Calculated properties

With r2SCAN, we obtain for a vanadium-for-indium substitution in rh-diindium trioxide (1 in 16) a unit-cell parameter a of 5.483 Å, a unit-cell parameter c of 14.50 Å, a mean distance between the dopant and its 6 nearest neighbours of 2.064 Å and a relative change in volume per atom of -1.268 %.
Calculations on ordered W0.1Mo0.9 in P4/mmm, #123 with r2SCAN yield a unit-cell parameter a of 3.154 Å and a unit-cell parameter c of 15.74 Å.
Calculations on CsPbBr3 in Cmcm with r2SCAN yield a unit-cell parameter a of 4.511 Å, a lattice parameter b of 14.83 Å, a unit-cell parameter c of 11.62 Å, a crystallographic density Dx of 4.957 g/cm3, an average nearest-neighbour interatomic distance of 3.162 Å and a mean bond length at the Cs site for 8-fold coordination of 3.719 Å. When CsPbBr3 (orthorhombic, Pnma) is measured, the density is 4.87 g/cm³ (300 K).
Calculations on a thin film exposing the (001) face of Mg2Pd2Ga3 (about 12 Å thick (on the ordered crystal's own axes)) with PBEsol yield a unit-cell parameter a of 4.077 Å, a lattice parameter b of 9.301 Å, an average nearest-neighbour interatomic distance of 2.561 Å and a thickness d from the bottommost to the topmost atom of 11.31 Å.
Calculations on CsSnFBr2 in P-1, #2 with HSE06 yield a unit-cell parameter a of 4.469 Å, a lattice parameter b of 8.741 Å and a unit-cell parameter c of 8.883 Å.
Calculations on a cobalt-for-chromium substitution (CoCr) in Cr2InS4 in I41/amd, #141 (1 in 8) with PBEsol yield a unit-cell parameter a of 7.173 Å, a unit-cell parameter c of 10.17 Å, a mean distance between the dopant and its 6 nearest neighbours of 2.309 Å and a relative change in volume per atom of -1.728 %.
With PBEsol, we obtain for a lead-for-gallium substitution (PbGa) (next to 3 N) in GaAlNAs in Cm, #8 (1 in 9) a unit-cell parameter a of 13.56 Å, a lattice parameter b of 3.547 Å, a unit-cell parameter c of 8.609 Å, a mean distance between the dopant and its 3 nearest neighbours of 2.514 Å and a relative change in volume per atom of 2.696 %.
With r2SCAN, we obtain for double perovskite La2NiRuO6 a unit-cell parameter a of 5.539 Å, a lattice parameter b of 5.614 Å, a unit-cell parameter c of 9.611 Å, a crystallographic density Dx of 7.194 g/cm3, an average nearest-neighbour interatomic distance of 2.080 Å and a lattice parameter β (conventional cell) of 124.5 °. In the lab, La2NiRuO6 (P21/c) shows a = 5.569, b = 5.598 Å (diffraction, on the paper's own axes).
Calculations on ordered Sn0.3Ge0.1Si0.6 in R3m, #160 with r2SCAN yield a unit-cell parameter a of 4.103 Å and a unit-cell parameter c of 50.45 Å.
Calculations on a rhenium-for-manganese substitution (ReMn) (site 2 of 3) in TaMn5Al4 in P4/mmm, #123 (1 in 20) with r2SCAN yield a unit-cell parameter a of 3.072 Å, a unit-cell parameter c of 14.47 Å, a mean distance between the dopant and its 14 nearest neighbours of 2.809 Å and a relative change in volume per atom of 1.178 %.
Calculations on P substituting for S (site 3 of 4) in HgZn3S4 in Pm (1 in 16) with r2SCAN yield a unit-cell parameter a of 6.434 Å, a lattice parameter b of 3.860 Å, a unit-cell parameter c of 6.773 Å, a mean distance between the dopant and its 4 nearest neighbours of 2.311 Å and a relative change in volume per atom of -0.051 %.
Calculations on Ag8Al in I4/mmm, #139 with r2SCAN yield a unit-cell parameter a of 8.637 Å, a unit-cell parameter c of 4.105 Å, a crystallographic density Dx of 9.652 g/cm3, an average nearest-neighbour interatomic distance of 2.844 Å and a mean bond length at the Ag site for 12-fold coordination of 2.890 Å.